Ge1 Pb3 Sn2 (space group P3m1, trigonal) was studied in optB88-vdW, where its atomic volume equals 38.4 A^3/atom. LaNbO4 (space group I41/a) was studied in DFT-r2SCAN, where its atomic volume equals 14.2 A^3/atom. Experimentally, LaNbO4 (C2/c) has a volume of 13.85 Å³/atom (diffraction). Within DFT-r2SCAN, orthorhombic WP<sub>2</sub> ((100) plane strained biaxially by +2%, remaining dimensions unchanged) is found to have an avg. NN distance r<sub>NN</sub> of 2.296 Å, a shortest P–neighbor distance in the first coordination shell of 2.190 Å and a d<sub>max</sub> from P to its first coordination shell of 2.190 Å. Ga2AlN2P (space group Imm2) was studied in DFT-r2SCAN, where its electron band mass equals 0.18 mₑ. Within DFT-PBEsol, wurtzite GaP (space group P6<sub>3</sub>mc, hexagonal) (+1.5% (11-20) biaxial strain) (remark: doubtful) is found to have a total (electronic + ionic) dielectric constant of 12.6. As measured, unstrained GaP (zincblende, F-43m) has a static permittivity of 11.1 (300 K). Fe2Ge (space group P63/mmc) was studied in HSE12 (remark: doubtful), where its lowest optical-branch frequency at the BZ center (negative for an imaginary mode) equals -281.9 cm-1. Within DFT-PBEsol, CrB-type CaSi (-1% [100] uniaxial strain) is found to have a lowest optical-branch frequency at the BZ center (negative for an imaginary mode) of 154.2 cm-1, a λ<sub>ep</sub> of 0.253 and a mean free path of electrons at 300 K of 8.955 nm. Within TASK, Ca1 Cl4 Cs1 Rb1 (space group I4mm, tetragonal) (-2.4% (001) biaxial strain) is found to have a calculated VBM–CBM gap of 7.36 eV. NiAuPb2 (space group P-3m1) was studied in DFT-r2SCAN, where its atomic volume equals 21.9 A^3/atom. Within OFR2, Nb1 P1 Si1 (space group P4/nmm, tetragonal) (strained +4.5% in shear between [001] and [110]) is found to have a density of states N(E) averaged over approximately E<sub>F</sub> ± 0.2 eV of 0.192 states/eV per atom, an elastic strain energy of 4.945 meV per atom and a shear stress τ of 3.015 GPa. Within WC, SrMgCuZn (space group R3m) is found to have a density of states N(E) averaged over approximately E<sub>F</sub> ± 0.2 eV of 0.480 states/eV per atom and an average Fermi velocity of 6.611 10⁵ m/s. Al1 Cu1 Ti1 (space group P4/nmm, tetragonal) was studied in DFT-PBEsol (remark: without LO-TO splitting), where its ω<sub>max</sub>(Γ) equals 292 cm-1. Mg3 Pd6 Ti2 Zr1 (space group Immm, orthorhombic) was studied in DFT-PBEsol, where its density of states N(E) averaged over approximately E<sub>F</sub> ± 0.4 eV equals 0.781 states/eV per atom. Within DFT-PBEsol, Ag1 Ga1 Zr4 (space group I422, tetragonal) is found to have a second-order elastic constant C<sub>33</sub> of 162.1 GPa, a second-order elastic constant C<sub>44</sub> of 31.59 GPa, a ν<sub>H</sub> of 0.368, a longitudinal wave velocity of the polycrystalline aggregate of 4.634 km/s, a shear sound speed (polycrystalline) of 2.118 km/s and a Debye temperature from elastic wave velocities of 261.4 K. Al1 Ga4 P2 Sb3 (space group R3m, rhombohedral) was studied in DFT (LDA), where its atomic volume equals 24.5 A^3/atom. Sc2STeSe (space group P2/m) was studied in rVV10 (remark: without LO-TO splitting), where its ω<sub>max</sub>(Γ) equals 283 cm-1. Within MACE-MPA-0 (machine-learned potential), Al2 Fe7 (space group P-3m1, trigonal) (+3.6% (0001) biaxial strain) is found to have an elastic strain energy of 34.21 meV per atom and an average in-plane stress (σ<sub>xx</sub> + σ<sub>yy</sub>)/2 (tensile > 0) of 11.96 GPa. Within DFT-r2SCAN, Ir1 Ni1 W2 (space group P4/mmm, tetragonal) is found to have an electrical resistivity at 300 K of 12.5 μΩ·cm. Within MACE-MPA-0 (machine-learned potential), LaPt2Al2 (space group I4/mmm) is found to have a lowest optical-branch frequency at the BZ center (negative for an imaginary mode) of 67.51 cm-1. Cu2 Ge1 (space group P-62m, hexagonal) was studied in DFT-HSE06, where its density of states N(E) averaged over approximately E<sub>F</sub> ± 0.2 eV equals 0.209 states/eV per atom. HfTi2Ga (space group P4/mmm) was studied in DFT-r2SCAN (remark: doubtful), where its average Fermi velocity equals 2.275 10⁵ m/s. SrAlSn (space group P-6m2) was studied in PET-OMat-S (machine-learned potential), where its second-order elastic constant C<sub>44</sub> equals 21.84 GPa, its ν<sub>H</sub> equals 0.233, its longitudinal wave velocity of the polycrystalline aggregate equals 4.237 km/s, its shear sound speed (polycrystalline) equals 2.500 km/s and its Debye temperature from elastic wave velocities equals 265.8 K. Within DFT (LDA), Sc2VAlN (space group P4/mmm) is found to have a net spin moment of 0.10 μ_B/atom. Within r²SCAN+SOC, Hf1 O4 Si1 (space group P-42<sub>1</sub>m, tetragonal) is found to have an atomic volume of 10.0 A^3/atom. When Hf1 O4 Si1 (I41/amd) is measured, the volume is 10.73 Å³/atom (diffraction). Ca1 Ge1 N1 (space group P4/nmm, tetragonal) was studied in WC (remark: without LO-TO splitting), where its ω<sub>max</sub>(Γ) equals 714 cm-1. SrPt2B2N (space group I4/mmm) (at 5 GPa) was studied in DFT-HSE06 (remark: without LO-TO splitting), where its ω<sub>max</sub>(Γ) equals 1309 cm-1. Ge1 Si2 (space group I4<sub>1</sub>/amd, tetragonal) was studied in DFT-r2SCAN (remark: doubtful: two programs disagree under PBEsol), where its lattice contribution to the c-axis thermal conductivity at 300 K equals 53.61 W/(m K). O4 Si1 Sr2 (space group I4/mmm, tetragonal) was studied in DFT-r2SCAN, where its harmonic mean of the directional hole effective masses equals 1.201 mₑ. Within HISS, Hf2 N1 Ti1 (space group Cmmm, orthorhombic) is found to have an atomic volume of 16.3 A^3/atom. ZrRhNiGa (space group F-43m) was studied in DFT (LDA), where its atomic volume equals 14.3 A^3/atom. Within MACE-MPA-0 (machine-learned potential), Hf4 O9 Sn1 (space group C2, monoclinic) is found to have an atomic volume of 16.3 A^3/atom. Within r²SCAN+SOC, Al1 O4 W1 (space group C2/m, monoclinic) is found to have a calculated VBM–CBM gap of 1.39 eV.